DFT results

We ran r2SCAN on Cl1 F2 Rb1 (P6₃/mmc, No. 194) and found that its r2SCAN gap without the coupling is 3.90 eV.
We ran r2SCAN on CH₂ClHgN₅ (P2₁/c, No. 14) and found that its r2SCAN gap without the coupling is 2.99 eV.
Measurements on Ba1 Cu2 Ge1 Se4 (P3121) find an optical gap of 1.91 eV (at an unstated temperature). We ran r2SCAN on Ba1 Cu2 Ge1 Se4 (P3₁21, No. 152) and found that its r2SCAN gap without the coupling is 0.88 eV.
We ran r2SCAN on Cl6 Cs1 Na1 Th1 (P3̄1c, No. 163) and found that its r2SCAN gap without the coupling is 5.39 eV.
Experimentally, MgTiO3 (geikielite, R-3) has a band gap of 3.7 eV. When orthorhombic perovskite magnesium titanate is calculated with r2SCAN, the r2SCAN gap without the coupling is 2.87 eV.
When Ge2TeS2 (Cc) is calculated with r2SCAN, the r2SCAN gap without the coupling is 1.46 eV.
We ran r2SCAN on Ag2 Ge1 O6 Sc2 (C2/m, No. 12) and found that its r2SCAN gap without the coupling is 2.35 eV.
We ran r2SCAN on Br7 K2 Rb1 Sn2 (Imm2, No. 44) and found that its r2SCAN gap without the coupling is 1.98 eV.
We ran r2SCAN on Ge1 K1 Nb1 O5 (C2/c, No. 15) and found that its r2SCAN gap without the coupling is 3.36 eV.
When Ag2 O7 Se2 (P2₁/c, No. 14) is calculated with r2SCAN, the r2SCAN gap without the coupling is 0.74 eV.
We ran r2SCAN on C₇H₆CdN₄S₂ (P2₁/c, No. 14) and found that its r2SCAN gap without the coupling is 2.78 eV.
We ran r2SCAN on As4 Ca3 P2 Sr3 (P6̄2m, No. 189) and found that its r2SCAN gap without the coupling is 0.41 eV.
We ran r2SCAN on La2(SeO3)3 (P-1) and found that its r2SCAN gap without the coupling is 4.48 eV.
When Al1 Cu1 Na2 P2 (Ibam, No. 72) is calculated with r2SCAN, the r2SCAN gap without the coupling is 1.59 eV.
When C12H12N2O2S2Zn (Fdd2) is calculated with r2SCAN, the r2SCAN gap without the coupling is 2.39 eV.
We ran r2SCAN on NaBC6H3F5 (P21) and found that its r2SCAN gap without the coupling is 4.06 eV.